compound & space group & case & expt. & theory & remark & result \\
\hline
AuCo3 & Pm-3m, no. 221 & - & - & PBE & - & average DOS within approximately ±0.2 eV of the Fermi level 0.998 states/eV per atom; mean Fermi velocity ⟨v_F⟩ 3.548 10⁵ m/s; spin polarization near E_F -73.35 %; maximum site-projected spin moment 1.750 μB \\
rock-salt BrRb & - & +3% equibiaxial strain in (110) & - & PBEsol & - & reciprocal of the direction-averaged inverse hole effective mass 1.369 mₑ; strain energy per atom 3.591 meV/atom; average of the two in-plane principal stresses (tension taken as positive) 0.680 GPa \\
B20 CoSi & - & - & - & LDA & - & volume per atom 10.3 A^3/atom \\
S2Ta & R-3m, no. 166 & -1.5% biaxial (0001) strain at constant perpendicular cell length & - & vdW-DF-C09 & - & average DOS within approximately ±0.2 eV of the Fermi level 0.447 states/eV per atom; strain energy per atom 5.625 meV/atom; average of the two in-plane principal stresses (tension taken as positive) -3.462 GPa \\
Cl3Cr & - & 2D sheet & - & r²SCAN & - & VBM depth below vacuum 7.63 eV \\
h-MgO & P63/mmc & +2.25% uniaxial strain along [0001], other dimensions held & - & PBE & - & mean nearest-neighbor separation 2.031 angstrom; d_min(Mg–first shell) 2.031 angstrom; maximum distance from Mg to its first-shell neighbors 2.163 angstrom \\
zinc-blende TeZn & - & +2.25% equibiaxial strain in (001) & - & PBEsol & - & strain energy per atom 5.358 meV/atom; average of the two in-plane principal stresses (tension taken as positive) 1.381 GPa \\
ZrSSe & - & sheet, +0.5% biaxial strain in its plane & - & SevenNet-0 (machine-learned potential) & - & minimum optical phonon frequency ω_min at the Γ point (imaginary modes negative) 116.7 cm⁻¹ \\
Cs2AuSbCl6 & P4/mmm & - & - & PBE+D3(BJ) & doubtful & total DOS at the Fermi energy 0.172 states/eV per atom \\
SbScSe2Te & - & 2D sheet, +1% in-plane biaxial strain & - & HSEsol & - & calculated bandgap 1.49 eV \\
AgH2LiO2 & Pm, no. 6 & under an applied pressure of 16 GPa & - & PBEsol & - & average DOS within approximately ±0.2 eV of the Fermi level 0.013 states/eV per atom \\
PtSe2 & - & 2D sheet & - & HSEsol & - & calculated bandgap 1.96 eV \\
MoP & P-6m2 & +2.4% biaxial strain in the (0001) plane & unstrained MoP (P-6m2): volume 14.35 Å³/atom (diffraction) & PBEsol & - & volume per atom 14.6 A^3/atom \\
B2MgO6Sr2 & C2/m, no. 12 & - & - & PBE & - & effective mass of electrons 0.49 mₑ \\
Se4TaW & P-6m2, no. 187 & - & - & rev-vdW-DF2 & - & E_form -0.67 eV per atom \\
ScZnSi & P-6m2 & - & - & PBE & - & volume per atom 16.6 A^3/atom \\
HfMoSi & F-43m, no. 216 & in the HfCoSi lattice & - & PBE & - & mean nearest-neighbor separation 2.504 angstrom; mean Mo-site bond distance (CN = 8) 2.504 angstrom \\
L12-ordered Fe3Pt & - & - & - & EAM (force field) & - & incompressibility 159 GPa \\
In8SSe6Te & Cm, no. 8 & +0.8% equibiaxial strain in (100) & - & r²SCAN & - & calculated E_g^dir 0.692 eV \\
AgO & P42/mmc & - & AgO (C2/c): volume 13.33 Å³/atom (diffraction) & LDA & - & volume per atom 14.0 A^3/atom \\
alpha-B6O & - & +1.6% strain applied along the [1-100] axis & - & PBEsol & without LO-TO splitting & highest phonon wavenumber at q = 0 (without LO–TO splitting) 1139 cm⁻¹ \\
N2VW & P4/mmm, no. 123 & - & - & MACE-MPA-0 (machine-learned potential) & without LO-TO splitting & highest phonon wavenumber at q = 0 (without LO–TO splitting) 387 cm⁻¹ \\
C11b Ni2Ta & - & +2.25% biaxial (100) strain at constant perpendicular cell length & - & PBE & - & average DOS within approximately ±0.2 eV of the Fermi level 0.471 states/eV per atom; mean Fermi velocity ⟨v_F⟩ 3.940 10⁵ m/s; strain energy per atom 17.84 meV/atom; average of the two in-plane principal stresses (tension taken as positive) 9.300 GPa \\
rock-salt HfC & Fm-3m & +1% uniaxial strain along [001] & - & AM05 & - & average DOS within approximately ±0.2 eV of the Fermi level 0.144 states/eV per atom; strain energy per atom 1.890 meV/atom; uniaxial normal stress (compression negative) 4.861 GPa \\